According to r2SCANh, tetragonal Zn2SiSe4 (space group No. 121) has a calculated least direct gap of 3.35 eV, a density of 4.70 g/cm³ and an energy above competing phases of 10 meV/atom.

At the r2SCAN+rVV10 level, matlockite-type CaHBr shows a volume of 19.3 Å³/atom. As measured, CaHBr (P4/nmm) has a volume of 19.62 Å³/atom (diffraction).

At the HSE06 level, monoclinic RbAuBr4 (space group No. 14) shows a calculated least direct gap of 2.54 eV.

At the GGA-PBE level, Cu2CoSiS4 (space group I-42m) shows a shear modulus of 36 GPa and a Young's modulus of 94 GPa.

According to r²SCAN, monoclinic LiNiFeO4 (space group No. 12) has a magnetic moment of 0.43 μB/atom.

According to r2SCAN+rVV10, tetragonal CsMn2Be2As3 (space group No. 99) has a magnetic moment of 0.00 μB/atom.

According to GGA-PBE, monoclinic CsBiCl6 (space group No. 15) has a density of 3.25 g/cm³, an energy above competing phases of 92 meV/atom and a cohesive energy of 2.47 eV/atom.

At the HSE06 level, orthorhombic Lu2Se3 (space group No. 62) shows a calculated band gap of 1.18 eV.